According to PBEsol, W at the Ir position in L12 Ir₃Ti in No. 221 (with 8.33% tungsten) has an a-axis length of 3.851 Å, a mean dopant–neighbour distance over the 12 closest atoms of 2.746 Å and a relative change in volume per atom of 1.408 %.

According to HSE06, NiSiO₃ in No. 15 has an a-axis length of 10.01 Å, a b of 8.815 Å, a unit-cell edge length c of 5.308 Å, a mass density of 4.146 g/cm^3, an average nearest-neighbor distance of 1.695 Å and a lattice angle β of the conventional cell of 112.7 deg.

According to r2SCAN, Sn₂Cu₂Sr in No. 2 has an a-axis length of 4.304 Å, a b of 4.843 Å, a unit-cell edge length c of 6.034 Å, a mass density of 6.711 g/cm^3, an average nearest-neighbor distance of 2.716 Å and a mean separation ⟨d⟩ between copper and its 6 closest neighbors of 2.624 Å.

At the r2SCAN level, Bi at the Ir position in IrLaSiN in No. 129 (1 of 8 replaced) shows an a-axis length of 4.034 Å, a unit-cell edge length c of 8.347 Å, a mean dopant–neighbour distance over the 4 closest atoms of 2.636 Å and a relative change in volume per atom of 2.406 %.

At the r2SCAN level, Ru substituting for Os in BaOsO3 in Pm-3m (1 in 7) shows an a-axis length of 4.028 Å, a mean dopant–neighbour distance over the 6 closest atoms of 2.052 Å and a relative change in volume per atom of 0.080 %.

According to r2SCAN, W substituting for Nb (site 3 of 4) in Nb2CN in P3m1 (25% W) has an a-axis length of 3.082 Å, a unit-cell edge length c of 10.64 Å, a mean dopant–neighbour distance over the 6 closest atoms of 2.194 Å and a relative change in volume per atom of -2.352 %.

According to rVV10, Zr₂HfS₂Te₃Se in No. 8 has an a-axis length of 14.74 Å, a b of 3.874 Å, a unit-cell edge length c of 9.425 Å, a mass density of 5.738 g/cm^3, an average nearest-neighbor distance of 2.702 Å and a lattice angle β of the conventional cell of 107.5 deg.

According to PBEsol, BaSbH in No. 1 has an a-axis length of 5.367 Å, a b of 5.459 Å, a unit-cell edge length c of 6.473 Å, a mass density of 5.229 g/cm^3, an average nearest-neighbor distance of 2.139 Å and a mean separation ⟨d⟩ between barium and its 2 closest neighbors of 2.813 Å.

According to r2SCAN, Pt at the Ni position in Ni₂Co₃Fe₃ in No. 166 (with 25% platinum) has an a-axis length of 2.581 Å, a mean dopant–neighbour distance over the 12 closest atoms of 2.634 Å and a relative change in volume per atom of 4.426 %.

At the r2SCAN level, H substituting for N (site 6 of 6) in HfZr4NbN6 in P3m1 (1 in 18) shows an a-axis length of 3.216 Å, a unit-cell edge length c of 15.70 Å, a mean dopant–neighbour distance over the 6 closest atoms of 2.190 Å and a relative change in volume per atom of -0.218 %.

At the r2SCAN level, Sn at the Al position (site 4 of 4) in Al₂BP₂As in No. 156 (1 of 16 replaced) shows an a-axis length of 3.720 Å, a unit-cell edge length c of 18.57 Å, a mean dopant–neighbour distance over the 4 closest atoms of 2.510 Å and a relative change in volume per atom of 0.890 %.

At the r2SCAN level, Te at the S position in Nb₅S₄ in No. 87 (1 of 12 replaced) shows an a-axis length of 9.723 Å, a unit-cell edge length c of 3.360 Å, a mean dopant–neighbour distance over the 6 closest atoms of 2.828 Å and a relative change in volume per atom of 2.035 %.

According to PBEsol, Hg at the Sb position in CuSbSnS₄ in No. 74 (1 of 4 replaced) has an a-axis length of 7.404 Å, a b of 7.590 Å, a unit-cell edge length c of 10.47 Å, a mean dopant–neighbour distance over the 6 closest atoms of 2.675 Å and a relative change in volume per atom of -1.307 %.

At the r2SCAN level, Sb at the Si position (site 2 of 7) in 21R-SiC (with 3.57% antimony) shows an a-axis length of 3.096 Å, a unit-cell edge length c of 53.12 Å, a mean dopant–neighbour distance over the 4 closest atoms of 2.052 Å and a relative change in volume per atom of 1.611 %.

At the r2SCAN level, CoGe₂ in No. 225 shows an a-axis length of 5.597 Å, a mass density of 7.736 g/cm^3, an average nearest-neighbor distance of 2.424 Å and a mean separation ⟨d⟩ between germanium and its 4 closest neighbors of 2.424 Å. Experiment gives CoGe2 (face-centered orthorhombic) a density of 7.5 g/cm³.

According to r2SCAN, rhombohedral AlLaO₃ in No. 167 has an a-axis length of 5.368 Å and a unit-cell edge length c of 13.11 Å. Measurements on it find a = 3.79 Å (rhombohedrally distorted perovskite, pseudo-cubic cell).

According to r2SCAN, V₃Ta₂Hf₂C₇ in No. 160 has an a-axis length of 3.110 Å and a unit-cell edge length c of 52.91 Å.

At the r2SCAN level, Cr at the Mo position in AlMoV₂ in No. 131 (1 of 8 replaced) shows an a-axis length of 4.782 Å, a unit-cell edge length c of 4.912 Å, a mean dopant–neighbour distance over the 14 closest atoms of 2.772 Å and a relative change in volume per atom of -1.065 %.

At the rVV10 level, Hf at the Sb position in Bi₂Sb₂STe₅ in No. 2 (1 of 6 replaced) shows an a-axis length of 4.400 Å, a b of 7.538 Å, a unit-cell edge length c of 10.51 Å, a mean dopant–neighbour distance over the 6 closest atoms of 2.858 Å and a relative change in volume per atom of 0.583 %.

According to r2SCAN+rVV10, NbW2S3Te3 in Cm has an a-axis length of 13.69 Å, a b of 3.419 Å and a unit-cell edge length c of 10.49 Å.

According to r2SCAN, Nb₂Ca₂O₇ in No. 227 has an a-axis length of 10.44 Å. Experiment gives Nb2Ca2O7 (Fd-3m) a = 10.34 Å (diffraction).

According to r2SCAN, Hg at the Cd position (next to 4 Te) in Cd₂Mg₂SeTe₃ in No. 160 (1 of 8 replaced) has an a-axis length of 4.533 Å, a unit-cell edge length c of 44.18 Å, a mean dopant–neighbour distance over the 4 closest atoms of 2.829 Å and a relative change in volume per atom of 0.057 %.

At the HSE06 level, Ca₃N₂ in No. 164 shows an a-axis length of 3.872 Å, a unit-cell edge length c of 6.638 Å, a mass density of 2.857 g/cm^3, an average nearest-neighbor distance of 2.414 Å and a minimum atomic pair distance r_min of 2.334 Å. When Ca3N2 (γ) is measured, the density is 2.63 g/cm³ (X-ray).

According to HSE06+D3, B at the C position (site 1 of 4) in AgC₆F₅ in No. 63 (with 4.17% boron) has an a-axis length of 10.13 Å, a b of 11.39 Å, a unit-cell edge length c of 5.632 Å, a mean dopant–neighbour distance over the 2 closest atoms of 1.537 Å and a relative change in volume per atom of 0.834 %.

According to r2SCAN, Sn₃InLa₃ in No. 12 has an a-axis length of 12.14 Å, a b of 4.747 Å, a unit-cell edge length c of 15.67 Å, a mass density of 6.836 g/cm^3, an average nearest-neighbor distance of 3.139 Å and a lattice angle β of the conventional cell of 107.3 deg.

At the PBEsol level, Zn₂MgS₃ in No. 36 shows an a-axis length of 11.59 Å, a b of 6.693 Å, a unit-cell edge length c of 6.284 Å, a mass density of 3.424 g/cm^3, an average nearest-neighbor distance of 2.343 Å and a mean separation ⟨d⟩ between magnesium and its 4 closest neighbors of 2.443 Å.

According to r2SCAN, Ga₃ZnAg₄Ca₂ in No. 115 has an a-axis length of 4.298 Å and a unit-cell edge length c of 11.07 Å.

According to r2SCAN, TaHfSc₂C₄ in No. 10 has an a-axis length of 5.626 Å, a b of 3.243 Å and a unit-cell edge length c of 5.654 Å.

At the HSE06 level, Na2TlAs in P21/m shows an a-axis length of 6.467 Å, a b of 4.481 Å, a unit-cell edge length c of 7.916 Å, a mass density of 5.091 g/cm^3, an average nearest-neighbor distance of 2.964 Å and a lattice angle β of the conventional cell of 112.3 deg.

At the r2SCAN level, In₃N₂P in No. 9 shows an a-axis length of 11.20 Å, a b of 6.515 Å and a unit-cell edge length c of 7.058 Å.

At the r2SCAN level, Cd at the Pd position in InPd₂Y₂ in No. 127 (1 of 12 replaced) shows an a-axis length of 7.771 Å, a unit-cell edge length c of 3.688 Å, a mean dopant–neighbour distance over the 9 closest atoms of 3.044 Å and a relative change in volume per atom of 1.337 %.

According to r2SCAN, NiZrGe in No. 129 has an a-axis length of 3.841 Å and a unit-cell edge length c of 6.421 Å.